{"formula": "RhFe", "sg": "Cmmm", "xc": "GGA-PBEsol", "theoretical bandgap energy [eV]": 0.00}
{"formula": "GaP", "sg": "F-43m", "case": "fixed InP cell", "xc": "LAK", "K_0 [GPa]": 26, "experiment": "unstrained GaP (zincblende, F-43m): bulk modulus 88.7 GPa"}
{"formula": "V2Re3CoGa2", "sg": "R3m", "xc": "MACE-MPA-0 (machine-learned potential)", "remark": "without LO-TO splitting", "highest-frequency Γ mode without LO–TO splitting [1/cm]": 242}
{"formula": "MnNiP2S6", "sg": "C2", "case": "+2.4% biaxial strain in the (001) plane, other dimensions held", "xc": "vdW-DF-C09", "net spin moment [μB per atom]": 0.30}
{"formula": "argutite (GeO2)", "case": "-2% [100] uniaxial strain", "xc": "rigid-ion Morse (force field)", "strain-induced change in total energy [meV atom⁻¹]": 4.009, "σ_uniaxial (tensile > 0) [GPa]": -6.812}
{"formula": "WSSe", "sg": "P-6m2", "case": "+0.8% equibiaxial strain in (0001)", "xc": "GFN1-xTB (tight binding)", "theoretical bandgap energy [eV]": 0.20, "experiment": "WSSe (P3m1): optical gap 1.89 eV (film, 1 layer, 4 K, reflectance contrast and photoluminescence)"}
{"formula": "Pt2In", "sg": "P63/mmc", "case": "P = 20 GPa", "xc": "r²SCAN", "V/N [Å³/atom]": 15.6}
{"formula": "zinc-blende InP", "case": "-2% equibiaxial strain in (001)", "xc": "SCAN", "V/N [Å³/atom]": 24.9, "experiment": "unstrained InP (F-43m): volume 25.03 Å³/atom (diffraction)"}
{"formula": "SnSi7Ge8", "sg": "Cm", "case": "(100)-plane biaxial strain: +2.4%, cell clamped out of plane", "xc": "GGA-PBE", "mean biaxial stress (tension positive) [GPa]": 3.797}
{"formula": "BaCuSeF", "sg": "P4/nmm", "xc": "LDA", "V/N [Å³/atom]": 19.1}
{"formula": "ZrAl2", "sg": "Fd-3m", "xc": "GGA-PBE", "remark": "doubtful: differences from other cells or methods may come from unequal k-meshes, smearings or other settings; without LO-TO splitting", "highest-frequency Γ mode without LO–TO splitting [1/cm]": 467}
{"formula": "2H-Ag", "xc": "GGA-PBE", "V/N [Å³/atom]": 17.9, "experiment": "volume 17.81 Å³/atom (diffraction)"}